Calculated properties

GaInB2P2Sb2 (P3m1), Si_In (site 2 of 2), 16.7% Si substitution | DFT (LDA) | unit-cell edge length a 3.761 Å | cell parameter along the c axis 25.59 Å | average distance from the dopant site to its 3 nearest neighbors 2.232 Å | volume change per atom -0.962 %
SnHf2S6 (C2/m) | r²SCAN+D3(BJ) | unit-cell edge length a 18.99 Å | unit cell dimension b 3.627 Å | cell parameter along the c axis 5.910 Å | crystal density 5.451 g/cm3 | mean nearest-neighbour (NN) spacing 2.520 Å | conventional unit cell angle β 90.71 degrees
Sn2GeSi5 (Pmm2) | DFT (PBEsol) | unit-cell edge length a 4.035 Å | unit cell dimension b 8.115 Å | cell parameter along the c axis 5.745 Å
Mo2WSi6 (C222) | DFT (LDA) | unit-cell edge length a 4.552 Å | unit cell dimension b 7.878 Å | cell parameter along the c axis 6.541 Å
ZrHf2Se6 (C2/m), Bi_Se (next to 3 Hf), sublattice concentration 1/36 | PBE+D3(BJ) | unit-cell edge length a 13.84 Å | unit cell dimension b 3.715 Å | cell parameter along the c axis 8.881 Å | average distance from the dopant site to its 3 nearest neighbors 3.033 Å | volume change per atom 0.365 %
Zn2CdO3 (P3m1), Al_Cd, sublattice concentration 1/4 | DFT (PBE) | unit-cell edge length a 3.353 Å | cell parameter along the c axis 8.210 Å | average distance from the dopant site to its 4 nearest neighbors 1.803 Å | volume change per atom -3.612 %
VZnLi2O4 (P-6m2) | DFT (PBE) | unit-cell edge length a 3.392 Å | cell parameter along the c axis 8.330 Å
In2Cu3ScO6 (P-3m1), Pb_Cu (site 2 of 2), sublattice concentration 1/9 | DFT (PBEsol) | unit-cell edge length a 3.282 Å | cell parameter along the c axis 17.53 Å | average distance from the dopant site to its 2 nearest neighbors 2.276 Å | volume change per atom 2.216 %
Bi2Y2Se3Te3 (Cm) | PBE+D3(BJ) | unit-cell edge length a 19.97 Å | unit cell dimension b 4.212 Å | cell parameter along the c axis 7.285 Å | crystal density 6.638 g/cm3 | mean nearest-neighbour (NN) spacing 2.923 Å | conventional unit cell angle β 97.00 degrees
D022 Al3V, Ta_V, 11.1% Ta substitution | DFT (r2SCAN) | unit-cell edge length a 3.755 Å | cell parameter along the c axis 8.276 Å | average distance from the dopant site to its 12 nearest neighbors 2.776 Å | volume change per atom 1.030 %
MnK2F4 (I4/mmm) | DFT (PBEsol) | unit-cell edge length a 4.158 Å | cell parameter along the c axis 13.11 Å; vs observed: a = 4.174, c = 13.272 Å (K2NiF4 type)
PbPTe3, S_P in a sheet, sublattice concentration 1/6 | DFT (r2SCAN) | unit-cell edge length a 7.496 Å | thickness between the outermost atoms 3.925 Å | average distance from the dopant site to its 4 nearest neighbors 2.716 Å | relative variation of the area per atom 0.844 %
SnGeSi6 (P-42m), In_Ge, sublattice concentration 1/4 | DFT (PBE) | unit-cell edge length a 5.655 Å | cell parameter along the c axis 5.711 Å | average distance from the dopant site to its 4 nearest neighbors 2.582 Å | volume change per atom 1.385 %
NiLaBN (P4/nmm), Zn_Ni, sublattice concentration 1/8 | DFT (PBE) | unit-cell edge length a 3.740 Å | cell parameter along the c axis 7.582 Å | average distance from the dopant site to its 4 nearest neighbors 2.243 Å | volume change per atom 1.226 %
ZnNa2GeO4 (C2/m), Ga_Zn, sublattice concentration 1/4 | DFT (PBE) | unit-cell edge length a 10.98 Å | unit cell dimension b 3.058 Å | cell parameter along the c axis 5.325 Å | average distance from the dopant site to its 6 nearest neighbors 2.060 Å | volume change per atom 1.863 %
pseudobrookite-type Ti2MgO5 | DFT (PBE) | unit-cell edge length a 3.758 Å | unit cell dimension b 9.821 Å | cell parameter along the c axis 10.12 Å | crystal density 3.558 g/cm3 | mean nearest-neighbour (NN) spacing 1.902 Å | separation of the closest pair of atoms 1.816 Å; vs observed: a = 3.739, b = 9.719, c = 10.016 Å (powder XRD, on the paper's own axes), density = 3.58 g/cm³
TiTaW2Mo4 (R-3m), Fe substituting for Ti, 1 in 4 | DFT (LDA) | unit-cell edge length a 4.413 Å | cell parameter along the c axis 21.61 Å | average distance from the dopant site to its 8 nearest neighbors 2.669 Å | volume change per atom -0.681 %
ZnCuSe2 (R3m) | DFT (PBE) | unit-cell edge length a 3.962 Å | cell parameter along the c axis 19.60 Å | crystal density 5.362 g/cm3 | mean nearest-neighbour (NN) spacing 2.424 Å | separation of the closest pair of atoms 2.405 Å
AlInSeTe, free-standing 2D crystal | DFT (PBEsol) | unit-cell edge length a 3.988 Å | mean nearest-neighbour (NN) spacing 2.619 Å | thickness between the outermost atoms 5.238 Å | average nearest-neighbor distance around Al (CN = 4) 2.559 Å
Sn3Ti2S5Se5 (P3m1), Sb_Sn (site 3 of 3), 11.1% Sb substitution | PBE+D3(BJ) | unit-cell edge length a 3.642 Å | cell parameter along the c axis 29.22 Å | average distance from the dopant site to its 6 nearest neighbors 2.710 Å | volume change per atom -0.042 %
SnIn (C2/m) | DFT (PBEsol) | unit-cell edge length a 5.733 Å | unit cell dimension b 3.299 Å | cell parameter along the c axis 5.873 Å | crystal density 7.427 g/cm3 | mean nearest-neighbour (NN) spacing 3.299 Å | conventional unit cell angle β 109.9 degrees
Ga3InS4 (P3m1), Cd_In, sublattice concentration 1/4 | PBE+D3(BJ) | unit-cell edge length a 3.673 Å | cell parameter along the c axis 15.26 Å | average distance from the dopant site to its 4 nearest neighbors 2.521 Å | volume change per atom -1.210 %
TiNiSi4 (P4/mmm), Co substituting for Ni, 1 in 4 | DFT (r2SCAN) | unit-cell edge length a 3.561 Å | cell parameter along the c axis 6.888 Å | average distance from the dopant site to its 8 nearest neighbors 2.313 Å | volume change per atom -0.041 %
GaInTe2 (R-3m) | DFT (r2SCAN) | unit-cell edge length a 4.315 Å | cell parameter along the c axis 20.72 Å
TaBiO2Se2 (Pm) | DFT (PBEsol) | unit-cell edge length a 5.522 Å | unit cell dimension b 3.532 Å | cell parameter along the c axis 6.771 Å | crystal density 7.808 g/cm3 | mean nearest-neighbour (NN) spacing 2.274 Å | average nearest-neighbor distance around Bi (CN = 6) 2.714 Å
VScS2Se2 (P3m1), N_S (next to 3 V), sublattice concentration 1/8 | PBE+D3(BJ) | unit-cell edge length a 3.325 Å | cell parameter along the c axis 12.36 Å | average distance from the dopant site to its 3 nearest neighbors 1.959 Å | volume change per atom -1.210 %
CdInAlO4 (R3m), Ga substituting for Al, 1 in 4 | DFT (PBE) | unit-cell edge length a 3.369 Å | cell parameter along the c axis 27.26 Å | average distance from the dopant site to its 5 nearest neighbors 1.983 Å | volume change per atom 1.105 %
Cu, (001)-oriented film, around 7 Å in thickness | DFT (PBEsol) | unit-cell edge length a 2.531 Å | mean nearest-neighbour (NN) spacing 2.489 Å | thickness between the outermost atoms 5.256 Å
Al3NiRu2 (Cmmm), Au_Ru, 25% Au-doped, under +0.75% (001) epitaxial strain | DFT (PBEsol) | unit-cell edge length a 4.130 Å | unit cell dimension b 12.43 Å | cell parameter along the c axis 3.046 Å | average distance from the dopant site to its 14 nearest neighbors 2.762 Å | volume change per atom 1.421 %
Pb2SSe (R-3m) | DFT (PBEsol) | unit-cell edge length a 4.239 Å | cell parameter along the c axis 20.76 Å | crystal density 8.104 g/cm3 | mean nearest-neighbour (NN) spacing 2.978 Å | separation of the closest pair of atoms 2.958 Å
GeSi2N4 (P21/m) | DFT (PBEsol) | unit-cell edge length a 7.766 Å | unit cell dimension b 2.976 Å | cell parameter along the c axis 7.805 Å | crystal density 3.916 g/cm3 | mean nearest-neighbour (NN) spacing 1.754 Å | conventional unit cell angle β 119.6 degrees
SnSi2 (Cm) | DFT (PBE) | unit-cell edge length a 7.182 Å | unit cell dimension b 12.41 Å | cell parameter along the c axis 4.136 Å